Computed values

## Y$_8$Ru$_2$CoNi in P422
r²SCAN results
density of states within about 0.4 eV of the Fermi level: 1.004 states/eV per atom
highest zone-centre vibration of the computed cell: 185.1 cm⁻¹
energy of mixing from Y4RuCo and Y4RuNi in the I422 structure: -1.383 meV/atom

## NdScSi in I4/mmm
r²SCAN results
density of states within about 0.2 eV of the Fermi level: 1.976 states/eV per atom
spin polarisation near the Fermi level: 91.08 %
largest spin moment on one atom: 3.470 μB

## Ca$_4$GaSn in P4/mmm
PET-MAD-S 1.6 (machine-learned potential) results
shear modulus (Hill average): 15.15 GPa
Young's modulus (Hill average): 38.45 GPa
elastic constant C11: 44.42 GPa
elastic constant C12: 25.45 GPa
elastic constant C13: 12.43 GPa
elastic constant C33: 60.27 GPa

## KBa2TlI6 in R3
PET-MAD-S 1.6 (machine-learned potential) results
remark: without LO-TO splitting
highest zone-center phonon frequency: 107 cm⁻¹

## AgCuIn$_4$ in P4/mmm
HSE results
lowest optical phonon at the zone centre (negative if imaginary): 65.62 cm⁻¹

## Rb$_4$OBr$_2$ in I4/mmm
HSE results
volume: 37.3 Å³ per atom
experiment: volume 36.52 Å³/atom (diffraction)

## MgCu$_2$Ga in P4/mmm
vdW-DF-cx results
density of states within about 0.2 eV of the Fermi level: 0.268 states/eV per atom
mean Fermi velocity: 11.04 10⁵ m/s

## RbCa2Cl5 in Immm
r²SCAN results
lowest optical phonon at the zone centre (negative if imaginary): 43.90 cm⁻¹
mean electronic relative permittivity: 2.745
long-wavelength refractive index (mean over directions): 1.657

## PbMg$_2$CdZn$_2$Se$_6$ in Cm
r²SCAN results
formation energy: -0.94 eV per atom

## Rb$_2$MgCl$_2$Br$_2$ in I4/mmm
SCAN+rVV10 results
calculated band gap: 5.14 eV

## NaGaSe$_2$O$_8$ in C2/m
HLE16 results
calculated smallest direct gap: 3.418 eV

## Co2GaGe2 in P-3m1
GGA-PBEsol results
density of states within about 0.2 eV of the Fermi level: 0.329 states/eV per atom
shear modulus (Hill average): 65.88 GPa
Young's modulus (Hill average): 173.2 GPa
elastic constant C11: 223.8 GPa
elastic constant C12: 101.3 GPa
elastic constant C13: 109.8 GPa

## HfZrSi in P4/nmm
HSE results
lowest optical phonon at the zone centre (negative if imaginary): 100.3 cm⁻¹

## MgY$_4$Se$_7$ in Cm, ε_[010] = +2%, uniaxial
GGA-PBEsol results
calculated band gap: 0.63 eV

## TaMn$_2$ in I4/mmm
vdW-DF-cx results
volume: 13.0 Å³ per atom
experiment: TaMn2 (P63/mmc): volume 13.26 Å³/atom (diffraction)

## CaLaAuZn in F$\bar{4}$3m
MACE-MPA-0 (machine-learned potential) results
longitudinal speed of sound in a polycrystal: 3.271 km/s
transverse speed of sound in a polycrystal: 1.734 km/s
elastic Debye temperature: 195.5 K

## CoAuSn$_2$ in P$\bar{3}$m1
HSE results
remark: doubtful: it includes the strain energy of another functional's geometry
formation energy: 0.03 eV per atom

## CaCdSn$_2$O$_6$ in Imm2
GGA-PBEsol results
formation energy: -1.88 eV per atom

## TaN$_2$F$_4$ in P$\bar{1}$
vdW-DF2 results
remark: without LO-TO splitting
highest zone-center phonon frequency: 2410 cm⁻¹

## Zn3Ga2Se6 in R3, +2% uniaxial strain along [0001], other dimensions held
PET-OMAD-S (machine-learned potential) results
energy relative to the unstrained cell: 2.890 meV/atom
uniaxial stress, positive in tension: 1.929 GPa

## Na2PbGeSe4 in Cm, +1.5% biaxial strain in the (010) plane
LC-ωPBE results
calculated band gap: 6.75 eV

## ordered Hf$_{0.5}$Zr$_{0.5}$Se$_{0.5}$Te$_{1.5}$ in Cm
rVV10 results
volume: 30.2 Å³ per atom

## ordered Ga$_{0.5}$Al$_{0.5}$BSb$_2$ in Pmm2
SevenNet-l3i5 (machine-learned potential) results
formation energy: 0.23 eV per atom

## VRu in P4/mmm
revTPSS results
formation energy: -0.22 eV per atom